| compound | space group | case | measured | functional | remark | result |
|---|---|---|---|---|---|---|
| Rb3Ti3O(PO4)3(P2O7) | Pca21 | on the r2SCAN structure | band gap 3.54 eV (orthorhombic, UV-Vis diffuse reflectance) | HSE06 with spin-orbit coupling | - | calculated minimum direct band gap 4.39 eV |
| marcasite-type FeSe2 | Pnnm, no. 58 | - | - | OFR2 | - | Fe spin magnetic moment m_s 0.00 μB |
| rock-salt SrS | - | - | smallest direct gap 4.83 eV (NaCl type, single crystal, 2 K, direct gap at X point) | optB88-vdW | - | calculated minimum direct band gap 2.96 eV |
| monoclinic Ga2S3 | Cc, no. 9 | - | Ga2S3 (γ, F-43m): zone-centre LO phonon 10.8 THz (298 K, infrared reflectivity) | r2SCAN | the highest of several in any direction | Γ-point LO phonon wavenumber 431 1/cm |
| alpha-ZnMoO4 | - | - | volume 14.27 Å³/atom (diffraction) | PBE+U | - | V/N 15.3 Å³ per atom |
| NaBa4Sb3O12 | Im-3m, no. 229 | - | - | HSE06, corrected for spin-orbit coupling | - | calculated band gap E_g 3.69 eV |
| mullite-type Bi2Ga4O9 | - | - | a = 7.93, b = 8.31, c = 5.92 Å (diffraction, on the paper's own axes) | r2SCANh | - | a 7.955 Å; cell parameter along the b axis 8.285 Å; c-axis lattice parameter 5.886 Å |
| VCo3 | P6_3/mmc, no. 194 | - | - | r2SCAN | - | formation energy from the elements -0.04 eV/atom |
| BaSn5 | P6/mmm, no. 191 | - | - | optB86b-vdW | - | formation energy from the elements -0.36 eV/atom |
| rhombohedral perovskite CsGeCl3 | - | - | - | vdW-DF3-opt2 | - | formation energy from the elements -1.55 eV/atom |
| RbBa2P5O15 | Pc, no. 7 | structure from r2SCAN relaxation | - | GLLB-SC | - | calculated minimum direct band gap 9.55 eV |
| chalcopyrite CuGaS2 | - | - | volume 18.75 Å³/atom (diffraction) | r2SCANh | - | V/N 18.6 Å³ per atom |
| orthorhombic perovskite LaGaO3 | - | - | - | r2SCAN+D3 | of the electrons alone, at long wavelengths | refr. index 2.15; birefringence 0.0372 |
| Cu3CdTi4O12 | Im-3, no. 204 | - | a = 7.384 Å (ceramic) | RPBE | - | a 7.519 Å |
| zinc-blende ZnTe | - | at the r2SCAN+rVV10 geometry | band gap 2.25 eV (sphalerite, at Γ) | an optimally tuned hybrid with spin-orbit coupling | - | calculated minimum direct band gap 2.35 eV |
| CsCl-type HfRh | - | - | - | r2SCAN+rVV10 | - | Rh spin magnetic moment m_s 0.00 μB |
| B11 TiAg | P4/nmm | - | a = 4.11 Å (tP4) | RPBE | - | a 2.951 Å; c-axis lattice parameter 8.320 Å |
| Cu2ZnSnSe4 | I-42m, no. 121 | - | Cu2ZnSnSe4 (I-4): highest zone-centre phonon 236 cm⁻¹ (powder, Raman) | r2SCAN+D3 | without LO-TO splitting | ω_max(Γ) 233 1/cm |
| pyrite FeS2 | - | - | - | HSEsol | - | calculated minimum direct band gap 2.45 eV |
| Li2In2GeS6 | Cc, no. 9 | - | a = 12.165, b = 7.084, c = 12.131 Å (single crystal, 296 K, single-crystal diffraction, on the paper's own axes) | PBE | - | a 12.397 Å; cell parameter along the b axis 7.235 Å; c-axis lattice parameter 12.348 Å; angle β between lattice vectors a and c 110.04 degrees |
| Cs2ZnSn3Se8 | P2_12_12_1, no. 19 | - | volume 32.44 Å³/atom (293 K, diffraction) | vdW-DF3-opt2 | - | V/N 32.0 Å³ per atom |
| Na2Ga2GeS6 | Fdd2, no. 43 | - | a = 12.405, b = 22.73, c = 7.274 Å (single crystal, 293 K, single-crystal X-ray diffraction, on the paper's own axes) | revPBE | - | a 12.720 Å; cell parameter along the b axis 23.350 Å; c-axis lattice parameter 7.661 Å |
| hexagonal TaB2 | - | - | shear modulus 228 GPa (powder), Young's modulus 550 GPa | revPBE+D3 | - | isotropic shear modulus 223 GPa; Young's modulus of a randomly oriented polycrystal 544 GPa; orientation-averaged Poisson's ratio 0.221; elastic tensor component C11 651 GPa; elastic tensor component C12 142 GPa; elastic tensor component C13 219 GPa |
| zircon-type LuPO4 | I41/amd | - | bulk modulus 184 GPa (powder, high-pressure X-ray diffraction) | r2SCAN+D3 | - | bulk modulus B_0 167 GPa |